First-principles data

[DD-r2SCANH] Ba4As2ClI (P2/m), neutral arsenic self-interstitial (As_i), 32-atom cell (remark: doubtful): computed widest gap near the Fermi level = 1.408 eV
[OFR2] CdHg2SeTe2 (C2): computed widest gap near the Fermi level = 1.179 eV, computed gap between filled and empty levels = 1.179 eV
[EV93] Zn5MgSSe5 (Pm): computed widest gap near the Fermi level = 2.193 eV, computed gap between filled and empty levels = 2.193 eV
[HSE06 hybrid DFT] Ca2VN3 (Cmc21), As substituting for N (4-fold site), 1 in 18: computed widest gap near the Fermi level = 2.829 eV, computed gap between filled and empty levels = 2.829 eV
[HISS] Nb3Te5 (P1) (remark: doubtful): computed widest gap near the Fermi level = 0.231 eV, computed gap between filled and empty levels = 0.231 eV
[EV93] wurtz-stannite Cu2MgSiSe4: computed widest gap near the Fermi level = 1.344 eV, computed gap between filled and empty levels = 1.344 eV
[PBE0] VH4O2Cl2 (C2/m) (remark: not the ground state): computed widest gap near the Fermi level = 4.593 eV, computed gap between filled and empty levels = 4.593 eV, largest spin moment on one atom = 2.422 μB
[optB88-vdW] Al3Ga2N5 (R3m): computed widest gap near the Fermi level = 2.965 eV, computed gap between filled and empty levels = 2.965 eV; vs expt.: Al3Ga2N5 (alloy, P63mc): band gap = 5.0 eV (film, 10 K, band-edge photoluminescence peak)
[DSH] Ag3AsS4 (I-42m), Se substituting for S, 1 in 32: computed widest gap near the Fermi level = 1.921 eV, computed gap between filled and empty levels = 1.921 eV
[GAM] AgNCO (Cmcm), scandium replacing silver (ScAg), 8.33% Sc: computed widest gap near the Fermi level = 1.835 eV, computed gap between filled and empty levels = 0.000 eV; vs expt.: undoped AgNCO (Cmcm): optical gap = 4.0 eV (optical)
[PBE0] rhombohedral lanthanum gallate (R-3c): computed widest gap near the Fermi level = 6.241 eV, computed gap between filled and empty levels = 6.241 eV; vs expt.: LaGaO3 (orthorhombic perovskite, Pnma): band gap = 4.4 eV
[HSE06 hybrid DFT] platinum monosulfide (PtS) (P4_2/mmc), calcium replacing platinum (CaPt), 1 in 16: computed widest gap near the Fermi level = 1.582 eV, computed gap between filled and empty levels = 1.582 eV; vs expt.: undoped PtS (P42/mmc): optical gap = 0.8 eV (298 K)
[r2SCAN-L] Pt2HfS3Se3 (P3m1), neutral sulfur vacancy (VS) (site 1 of 3), 36-atom cell: computed widest gap near the Fermi level = 0.202 eV, computed gap between filled and empty levels = 0.202 eV
[DD-PBE0] monoclinic KLuW, neutral oxygen vacancy (VO) (site 4 of 4), 24-atom cell: computed widest gap near the Fermi level = 3.383 eV, computed gap between filled and empty levels = 2.102 eV
[HSE06 hybrid DFT] Sn3Pb5S8 (Pmm2): computed widest gap near the Fermi level = 0.390 eV, computed gap between filled and empty levels = 0.390 eV
[r2SCAN meta-GGA] GaMn2InO6 (R3): computed widest gap near the Fermi level = 0.791 eV, computed gap between filled and empty levels = 0.511 eV
[GW (G0W0@r2SCAN)] IrLi3O4 (P-1), neutral oxygen vacancy (VO) (next to 2 Ir and 4 Li), 32-atom cell (remark: doubtful): computed widest gap near the Fermi level = 1.639 eV
[rev-vdW-DF2] Pt4Zr3Sb4 (I-42m), neutral zirconium vacancy (VZr) (site 1 of 2), 33-atom cell: computed widest gap near the Fermi level = 0.469 eV, computed gap between filled and empty levels = 0.000 eV
[LAK] ZrAgKF6 (P312): computed widest gap near the Fermi level = 3.644 eV, computed gap between filled and empty levels = 3.644 eV
[HSE06 hybrid DFT] NiTa2O6 (P42/mnm): computed widest gap near the Fermi level = 4.447 eV, computed gap between filled and empty levels = 4.447 eV, largest spin moment on one atom = 1.760 μB; vs expt.: ordered moment = 1.6 μB (for Ni, 1.5 K, neutron powder diffraction)
[PBEsol0] BiScSb2Te6 (Cm): computed widest gap near the Fermi level = 1.466 eV, computed gap between filled and empty levels = 1.466 eV
[DFT-LDA] fergusonite lanthanum niobate (C2/c), rhenium replacing niobium (ReNb), 1 in 4 (remark: doubtful): computed widest gap near the Fermi level = 2.339 eV; vs expt.: LaNbO4 (C2/c): optical gap = 4.35 eV (from a fit that allows for excitons, at an unstated temperature, by diffuse reflectance, on a powder)
[HSE06 hybrid DFT] TlNaFr2Cl6 (Fm-3m), bromine replacing chlorine (BrCl), 4.17% Br: computed widest gap near the Fermi level = 3.000 eV, computed gap between filled and empty levels = 3.000 eV
[HSE06 hybrid DFT] Cu3NbS2Te2 (Cmm2), neutral Nb interstitial, 32-atom cell (remark: doubtful): computed widest gap near the Fermi level = 0.724 eV
[HSE06 hybrid DFT] MgCdZn6S8 (P-42m), neutral S vacancy (next to 1 Cd and 3 Zn), 32-atom cell: computed widest gap near the Fermi level = 2.235 eV, computed gap between filled and empty levels = 2.235 eV
[r2SCAN+D3(BJ)] SnGe5Si2 (I-4), indium replacing tin (InSn), 20% In: computed widest gap near the Fermi level = 0.427 eV, computed gap between filled and empty levels = 0.000 eV
[DFT (PBEsol)] SiSn (I-4), arsenic replacing silicon (AsSi) (next to 4 Si), 1 in 15: computed widest gap near the Fermi level = 0.356 eV, computed gap between filled and empty levels = 0.000 eV
[HSEsol] Ge7S2Se4Te (Cm), neutral S vacancy (site 1 of 2), 42-atom cell: computed widest gap near the Fermi level = 0.246 eV, computed gap between filled and empty levels = 0.246 eV
[B3PW91] Al2Fe3Si3 (P-1), gold replacing aluminum (AuAl) (15-fold site), 1 in 8 (remark: doubtful: the step to a band edge, which was taken from another method's bands, may not hold here): computed widest gap near the Fermi level = 0.234 eV, computed gap between filled and empty levels = 0.000 eV; vs expt.: undoped Al2Fe3Si3 (P-1): band gap = 0.18 eV (polycrystal, Arrhenius plot of resistivity)
[DD-r2SCANH] InScN2 (C2/c): computed widest gap near the Fermi level = 2.949 eV, computed gap between filled and empty levels = 2.949 eV
[HISS] Ga2In2SSe3 (P3m1), neutral gallium vacancy (VGa) (site 2 of 4), 48-atom cell: computed widest gap near the Fermi level = 0.726 eV, computed gap between filled and empty levels = 0.000 eV
[r2SCANh+SOC] In5Ga3As4Sb4 (P1), neutral Ga-on-In antisite (site 2 of 5), 32-atom cell: computed widest gap near the Fermi level = 0.227 eV, computed gap between filled and empty levels = 0.227 eV